Ta5V3N8 (Fmm2, No. 42), under +1.12% shear between [001] and [100]; MACE-MPA-0 (machine-learned potential); strain energy 0.322 meV/atom; shear stress component 0.904 GPa
TaSiC2 (P6_3mc, No. 186); SevenNet-0 (machine-learned potential) (remark: doubtful: it relaxed to a cell whose proportions differ from the given one's by over 8%); bulk modulus 187 GPa
wurtzite boron monophosphide; PBE0@PBE; calculated direct band gap 4.271 eV; vs expt.: BP (F-43m): smallest direct gap = 4.25 eV (film, photo- and electroreflectance)
LaLuAl2O6 (P-3m1, No. 164); MACE-MPA-0 (machine-learned potential) (remark: without LO-TO splitting); highest Γ-point phonon frequency 831 cm^-1
CrMnPt2Cd2 (R3m, No. 160); PBE (remark: not the ground state); electronic DOS in a window of about ±0.2 eV centered on the Fermi energy 0.587 states/eV per atom; spin polarization around the Fermi energy 22.11 %; maximum site-projected spin moment 4.083 Bohr magnetons
ordered PbSi1.5Ge2.5 (R3m, No. 160); PBE; calculated band gap E_g 0.00 eV
Sr2ZrIrO6 (P4/mmm, No. 123); LDA; spin polarization around the Fermi energy -3.91 %
LiF (Fm-3m); PBEsol (remark: without LO-TO splitting); highest Γ-point phonon frequency 315 cm^-1; vs expt.: highest zone-centre phonon = 305.2 cm⁻¹
ordered GaSe0.75S0.25 (P3m1, No. 156), -4.5% biaxial strain parallel to (0001); rev-vdW-DF2; atomic volume 22.6 A^3/atom
Ba5In4S7Te4 (Imm2), +1% biaxial strain in the (001) plane; MACE-MPA-0+D3(BJ) (machine-learned potential); atomic volume 31.8 A^3/atom; vs expt.: unstrained Ba5In4S7Te4 (Imm2): volume = 31.43 Å³/atom (293 K, diffraction)
MgB2ZrO6 (R-3, No. 148); PBE; conduction-band effective mass 2.40 m_e
HgZn2SeTe2 (P3m1, No. 156), pressurized to 2 GPa; B3LYP; calculated direct band gap 0.899 eV